Simulation summary

When Li₂AuIn (F-43m) is calculated with r²SCAN, the volume is 17 Å³/atom. In the lab, it shows a volume of 16.90 Å³/atom (diffraction).
When Na₃TiCl₆ (P2₁/c) is calculated with r2SCAN+U+rVV10 (remark: the magnetic order is undecided), the magnetic moment is 0.1 μB/atom.
We ran r2SCAN+D4 on Lu(OH)3 (R3c) and found that its volume is 10 Å³/atom.
When Ni₃ZnB (Pm-3m) is calculated with r²SCAN, the density is 7.81 g/cm³, the energy above competing phases is 142 meV/atom, the cohesive energy is 4.46 eV/atom and the states at Fermi level is 0.80 per eV per atom.
We ran r2SCAN+U+rVV10 on BeWCl₅ (C2/m) and found that its largest atomic moment is 1.83 μB, its magnetisation is 0.00 T and its lead of parallel spins over the best other order is -122 meV per magnetic atom.
When K₂PtAs₂ (Cmmm) is calculated with optB86b-vdW, the density is 5.17 g/cm³ and the states at Fermi level is 0.682 per eV per atom.
We ran HSE06 on BaCu₂S₂ (C2/m) and found that its computed band gap is 1.6 eV. As measured, BaCu2S2 (α, Pnma) has a band gap of 2.3 eV.
We ran HSE06 on ScAsO₄ (I4₁/a) and found that its computed band gap is 5.6 eV.
When Ca₂Ag₃Al₁₄ (R-3m) is calculated with r²SCAN, the computed band gap is 0.0 eV.
We ran PBE on orthorhombic LaGaO3 (Pnma) and found that its computed band gap is 3.3 eV. In the lab, it shows a band gap of 4.4 eV.
When MnNiBe2 (F-43m) is calculated with r²SCAN, the density is 5.59 g/cm³, the cohesive energy is 4.04 eV/atom and the states at Fermi level is 0.37 per eV per atom.
We ran r²SCAN on RbMnF₄ (P2₁/c) and found that its formation energy is -3.0 eV/atom.
When Al2Se3 (Cmc21) is calculated with HSEsol, the formation energy is -1.0 eV/atom. Experiment gives Al2Se3 (Cc) a formation enthalpy of -566.8 kJ/mol (powder, 298 K, tabulated standard enthalpy of formation).
We ran r2SCAN+rVV10 on PdBr2 (I41/a) (no spin) and found that its volume is 25 Å³/atom. Experiment gives PdBr2 (C2/c) a volume of 27.39 Å³/atom (diffraction).
We ran HSE06 on KSc(CO3)2 (R-3) (remark: without LO-TO splitting) and found that its highest zone-center phonon is 1467 cm-1.
When Sc₃Ti (P6₃/mmc) is calculated with PBE, the magnetic moment is 0.0 μB/atom.
When Ni(OH)₃ (R3c) is calculated with r2SCAN+U+rVV10, the density is 3.80 g/cm³, the energy above competing phases is 45 meV/atom and the states at Fermi level is 0.06 per eV per atom.
We ran r²SCAN on BaPbHgF₆ (P3m1) and found that its density is 7.11 g/cm³, its energy above competing phases is 24 meV/atom and its cohesive energy is 3.94 eV/atom.
We ran r²SCAN on CaPtZn₂ (Cmcm) and found that its formation energy is -0.7 eV/atom.
When a (311)-oriented surface of NbRu₂Be (Fm-3m) is calculated with r²SCAN, the surface energy is 2.8 J/m2.
We ran HSE06 on Tl₂SnTe₅ (I4/mcm) and found that its computed least direct gap is 0.44 eV.
When K4Mo3Re6O27 (P3m1) is calculated with r²SCAN, the formation energy is -2.0 eV/atom.
We ran r²SCAN on Sr₆NiZn₃ (C2/m) and found that its density is 3.68 g/cm³, its cohesive energy is 2.09 eV/atom and its states at Fermi level is 0.77 per eV per atom.
When Ni₆SeO₈ (Fm-3m) is calculated with r2SCAN+U, the formation energy is -1.0 eV/atom.